Calculated properties

When Zr2WSiO8 [No. 160] (+2.25% uniaxial strain parallel to [0001]) is calculated with PBEsol, the volume per atom is 26.0 Å³ per atom.

When a free-standing 2D crystal of ordered In0.5Ga0.5Te is calculated with LDA (remark: without LO-TO splitting), the highest Γ-point phonon frequency is 256 1/cm.

We ran PBE on ordered CdS0.5Se0.5 [No. 166] (under biaxial strain of -0.8% in the (0001) plane) and found that its volume per atom is 22.0 Å³ per atom.

We ran MACE-MPA-0 (machine-learned potential) on CoNi2Cu3Sn2 [No. 6] and found that its minimum optical phonon frequency ω_min at the Γ point (imaginary modes negative) is 77.07 1/cm.

We ran PBEsol on Ni [Fm-3m] and found that its net spin moment is 0.66 μB/atom. When it is measured, the saturation moment per atom is 0.6 μB (bulk value).

When AgCuIn [No. 107] is calculated with PBEsol, the calculated E_gap is 0.00 eV.

When ordered In0.5Ga0.5Se [No. 160] (under biaxial strain of -2.4% in the (0001) plane) is calculated with LDA, the volume per atom is 25.0 Å³ per atom.

We ran PBEsol on hexagonal sodium antimonide [No. 194] (under biaxial strain of +1.5% in the (0001) plane) and found that its reciprocal of the direction-averaged inverse hole effective mass is 0.172 m0, its ΔE vs. the undeformed cell is 1.316 meV atom⁻¹ and its average in-plane stress (tensile positive) is 0.823 GPa.

When CdZnSSe [No. 25] (+0.8% uniaxial strain parallel to [001]) is calculated with PBE, the calculated E_gap is 0.86 eV. As measured, Cd0.5Zn0.5S0.5Se0.5 (wurtzite, P63mc) has a band gap of 2.43 eV (film, 300 K, optical transmission).

When LuAlZrO5 [No. 38] (under 6 GPa pressure) is calculated with WC, the reciprocal of the direction-averaged inverse hole effective mass is 1.775 m0.

When GeSi2O6 [No. 21] (+0.5% uniaxial strain parallel to [100]) is calculated with GLLB-SC, the electron band mass is 0.60 m0.

We ran PBE on B2NAs [No. 160] and found that its volume per atom is 9.9 Å³ per atom.

We ran PBE on trigonal tellurium and found that its stiffness matrix element C33 is 66.55 GPa, its stiffness matrix element C44 is 32.23 GPa, its Poisson's ratio (Voigt–Reuss–Hill average) is 0.216, its polycrystalline longitudinal sound velocity is 2.708 km s⁻¹, its polycrystalline transverse sound velocity is 1.630 km s⁻¹ and its Debye temperature from elastic constants is 164.6 K. In the lab, Te (P3221) shows a C33 of 72.2 GPa (single crystal, 295 K, sound velocity), a C44 of 31.8 GPa (single crystal), a Poisson's ratio of 0.33 (hexagonal), a longitudinal speed of sound of 2610 m/s, a transverse speed of sound of 1.41 km/s (polycrystal, 98% dense, ultrasonic pulse-echo) and a Debye temperature of 153 K (trigonal).

We ran r2SCAN on LiAlBiNbO6 [Pm] (remark: doubtful: it includes the strain energy of another functional's geometry) and found that its E_form is -2.46 eV atom⁻¹.

When Sr2GaVN4 [No. 99] is calculated with PBE (remark: doubtful: it includes the strain energy of another functional's geometry), the E_form is -0.68 eV atom⁻¹.

We ran TPSS on Pb5C4Ge [No. 160] and found that its calculated E_gap is 0.00 eV.

We ran r2SCAN+rVV10 on NbWS4 [No. 187] and found that its DOS within ~0.2 eV of E_F is 0.419 states/eV per atom.

When Ga8Se5S3 [P3m1] is calculated with LDA (remark: doubtful: it includes the strain energy of another functional's geometry), the E_form is -0.65 eV atom⁻¹.

We ran vdW-DF-cx on rock salt boron nitride and found that its volume per atom is 5.4 Å³ per atom. Measurements on BN (F-43m) find a volume of 5.91 Å³/atom (diffraction).

When TiTaO4 [No. 115] (constrained to the YTaO4 lattice) is calculated with PBE, the average distance from each atom to its closest neighbor is 1.994 Å and the mean Ti-site bond distance (CN = 4) is 2.014 Å.

When CoFe [No. 25] is calculated with rSCAN, the volume per atom is 11.3 Å³ per atom. Experimentally, CoFe (Pm-3m) has a volume of 11.66 Å³/atom (diffraction).

We ran PBE on CrNbCN [No. 160] (constrained to the TiNbCN lattice) and found that its net spin moment is 0.50 μB/atom.

When full-Heusler MnNi2Sb is calculated with PBE, the DOS within ~0.2 eV of E_F is 0.580 states/eV per atom, the average Fermi velocity is 4.340 10⁵ m/s, the spin polarization ratio near the Fermi energy is -10.49 %, the maximum spin magnetic moment on a single atom is 3.585 Bohr magnetons, the unscreened plasma energy averaged over polarisation directions is 5.080 eV and the orientationally averaged ρλ figure of merit is 10.16 10⁻¹⁶ Ω m².

When HfSiC2 [No. 160] is calculated with r2SCAN, the static dielectric constant κ is 15.3.